First-principles data

Q: What does AM05 give for alpha-Ti in P63/mmc?
A: The V/N is 16.8 Å³ per atom.
In experiments on it, the volume is 17.66 Å³/atom (diffraction).

Q: What does QSGW with the vertex give for CdSb-type ZnSb (at the r2SCAN geometry)?
A: The calculated bandgap is 0.61 eV.
As measured, it has a band gap of 0.56 eV.

Task: estimate the PBE0 result for CsDyCdSe3 in Cmcm, no. 63 (r2SCAN+rVV10 optimized structure) (remark: 4f levels left out).
Answer: calculated bandgap 3.77 eV
As measured, CsDyCdSe3 (Cmcm) has a band gap of 2.51 eV (single crystal, (001) face).

Task: estimate the BLYP result for zircon-type ErVO4.
Answer: a 7.194 Å and cell length c 6.339 Å
Measurements on ErVO4 (I41/amd) find a = 7.1, c = 6.279 Å (zircon).

Q: What does HSE06+D3 give for BaHo2ZnO5 in Pnma, no. 62?
A: The V/N is 13.2 Å³ per atom.
Experiment gives BaHo2ZnO5 (Pnma) a volume of 13.85 Å³/atom (diffraction).

Q: What does BLYP give for smithsonite (ZnCO3) in R-3c, no. 167?
A: The orientation-averaged shear modulus G is 42.1 GPa, the effective isotropic Young modulus Y is 111 GPa, the isotropic transverse contraction ratio is 0.324, the single-crystal elastic constant C11 is 204 GPa, the single-crystal elastic constant C12 is 101 GPa and the single-crystal elastic constant C13 is 60.2 GPa.

Q: What does r²SCAN0 give for hexagonal perovskite Ba5Nb4O15?
A: The a is 5.778 Å and the cell length c is 11.765 Å.
Experimentally, Ba5Nb4O15 (P-3m1) has a = 5.788, c = 11.778 Å (5H).

Q: What does r²SCAN+rVV10 give for half-Heusler ZrCoSb?
A: The single-crystal elastic constant C33 is 301 GPa, the single-crystal elastic constant C44 is 74.6 GPa and the single-crystal elastic constant C66 is 74.6 GPa.

Q: What does vdW-DF3-opt2 give for BeBr2 in Ibam?
A: The V/N is 25.7 Å³ per atom.
When BeBr2 (Ibam) is measured, the volume is 26.77 Å³/atom (diffraction).

Task: estimate the AM05 result for zinc-blende BeTe.
Answer: a 5.623 Å
When it is measured, a = 5.626 Å (sphalerite, 298 K).

Q: What does PBE+D3 give for K3Ta2AsS11 in Cc?
A: The E_form is -0.88 eV/atom.

Q: What does HSE06 give for YB4 in P4/mbm, no. 127?
A: The E_form is -0.64 eV/atom.
When it is measured, the formation enthalpy is -261.7 kJ/mol, or -0.5425 eV/atom (UB4 type, 298 K, reaction calorimetry with Pt).

Task: estimate the optB86b-vdW result for Rb2ZrF6 in P-3m1, no. 164.
Answer: E_form -3.56 eV/atom

Task: estimate the PET-MAD (a learned potential that was trained on r²SCAN), at its own relaxed structure and not DFT's result for NaCl-type ThN.
Answer: E_form -1.77 eV/atom
Experiment gives it a formation enthalpy of -391.2 kJ/mol, or -2.027 eV/atom (298.15 K, National Bureau of Standards selected value).

Q: What does rVV10 give for B2 TlBr?
A: The longitudinal sound speed is 2.37 km/s, the transverse elastic wave velocity is 1.20 km/s and the Debye temperature (Θ_D) is 126 K.
When TlBr (Pm-3m) is measured, the longitudinal speed of sound is 2.133 km/s (CsCl type, single crystal, 293 K, Hill average of single-crystal constants, ultrasonic pulse), the transverse speed of sound is 1.096 km/s (CsCl type, single crystal, 298 K, Hill average of single-crystal constants, ultrasonic pulse) and the Debye temperature is 116 K (cubic, single crystal).

Task: estimate the r²SCANh result for LuIr2 in Fd-3m.
Answer: V/N 17.2 Å³ per atom
Measurements on it find a volume of 17.30 Å³/atom (diffraction).